In the lab, SnSSe (alloy, P-3m1) shows a band gap of 1.59 eV (nanostructure, diffuse reflectance). SnSSe (P3m1) was studied in LDA, where its calculated energy band gap equals 0.42 eV.
ZrHfSe2Te2 (P-3m1) was studied in r2SCAN+rVV10 (remark: doubtful), where its D(E) averaged from about 0.4 eV below to about 0.4 eV above E_F equals 0.216 states/eV per atom.
the (100) δ-Ni3Nb surface (thickness t = 4.3 Å) was studied in LDA (remark: doubtful: it includes the strain energy of another functional's geometry), where its surface energy equals 2.82 J m⁻².
Within PBEsol, a substitutional Fe impurity at the Co site in CoNiO2 (R-3m) (1-in-7 replacement) is found to have a D(E) averaged from about 0.4 eV below to about 0.4 eV above E_F of 0.700 states/eV per atom, a spin polarization near the Fermi level of -13.98 %, a total spin moment per cell of 0.910 μB and a highest spin magnetic moment among all atomic sites of 1.265 μB.
A two-dimensional crystal of β-magnesium dichloride (P-3m1) (N = 3 layers) was studied in LDA, where its electron affinity (EA) equals 3.30 eV.
In the lab, bulk ZnO (phase not stated) shows a band gap of 3.2 eV (near room temperature). the (110) rock-salt zinc(II) oxide surface (Fm-3m) (thickness t = 6.0 Å) was studied in PBEsol+D3(BJ) (remark: doubtful: the gap is so narrow that the bands may be crossed or inverted), where its calculated energy band gap equals 0.10 eV.
A neutral Ni-on-Si antisite (site 2 of 2) in Ni16V6Si7 G-phase (29-atom supercell) was studied in PBE, where its average displacement of first-nearest-neighbor atoms away from the defect site equals 0.017 Å and its maximum change in position of a host atom equals 0.047 Å.
A neutral In-site vacancy (site 1 of 3) in GaIn3O6 (R3) (40-atom supercell, referenced to the pure elements) was studied in PBEsol+D3 (remark: doubtful: it includes the strain energy of another functional's geometry), where its E_f equals 8.62 eV.
the (110) ZnBeO2 surface (I-42d) (thickness t = 9.1 Å) was studied in RPBE+D3, where its ionization potential equals 6.15 eV.
Al4As3Sb (Pmm2) was studied in PBEsol0, where its calculated energy band gap equals 2.20 eV.
Experiment gives unstrained K2PdCl4 (P4/mmm) an optical gap of 1.83 eV (single crystal, 8 K, optical absorption). potassium palladium(II) chloride (P4/mmm) ((001) biaxial strain, ε_∥ = +0.75%) was studied in HSE06 (remark: doubtful), where its calculated largest gap near E_F equals 3.146 eV.
Within r2SCAN+rVV10, Cl substituting for O (site 5 of 5) in Ag2Nb4O11 (R3c) (1 in 22) (remark: doubtful: it includes the strain energy of another functional's geometry) is found to have a substitutional energy of 4.14 eV.
Within HSE06@PBE, the (110) surface of Pb2MgSeTe2 (I4mm) (9.4 Å film) is found to have a calculated minimum vertical band gap of 1.456 eV.
Within PBE+D3(BJ), the (010) orthorhombic barium chloride surface (thickness t = 9.3 Å) is found to have a calculated energy band gap of 5.08 eV.
Within WC, the (110) TiZrSi4 surface (F222) (thickness t = 6.4 Å) (remark: doubtful: it includes the strain energy of another functional's geometry) is found to have a surface energy of 2.30 J m⁻².
Within PBE, Al2Cu2AgNi (P4mm) is found to have a D(E) averaged from about 0.4 eV below to about 0.4 eV above E_F of 0.314 states/eV per atom.
Within LDA, the (10-10) MoTiN2 surface (P-3m1) (thickness t = 7.4 Å) (remark: doubtful: it includes the strain energy of another functional's geometry) is found to have a surface energy of 2.65 J m⁻².
Within RPBE, W substituting for Nb in Li2TaNbO6 (R3) (1 in 4) is found to have a calculated largest gap near E_F of 3.585 eV and a calculated HOMO-LUMO energy gap ΔE_HL of 0.203 eV.
A neutral Sr-on-Hf antisite in TiHfSrBaO6 (F-43m) (40-atom supercell, referenced to the pure elements) was studied in vdW-DF-cx (remark: doubtful: it includes the strain energy of another functional's geometry), where its E_f equals 8.03 eV.
Fe2GeS2Se (Pc) was studied in PBEsol, where its cell length a equals 5.713 Å, its b equals 5.634 Å, its lattice parameter c equals 5.729 Å, its D_calc equals 6.377 g/cc, its nearest-neighbor distance averaged over all atoms equals 2.222 Å and its ∠(a, c) of the conventional cell equals 112.4 deg.
Within PBEsol, Al4PAsSb2 (Cm) is found to have a formation energy of -0.25 eV/atom.
Within AM05, Si5C3Sn2 (Cm) is found to have a D(E) averaged from about 0.4 eV below to about 0.4 eV above E_F of 0.197 states/eV per atom.
A neutral interstitial H atom in rock-salt indium(III) nitride (Fm-3m) (32-atom supercell) was studied in LDA, where its D(E) averaged from about 0.4 eV below to about 0.4 eV above E_F equals 0.052 states/eV per atom.
A neutral Cd-site vacancy in CdCaSi2O6 (C2/c) (40-atom supercell, referenced to the pure elements) was studied in r²SCAN, where its E_f equals 6.37 eV.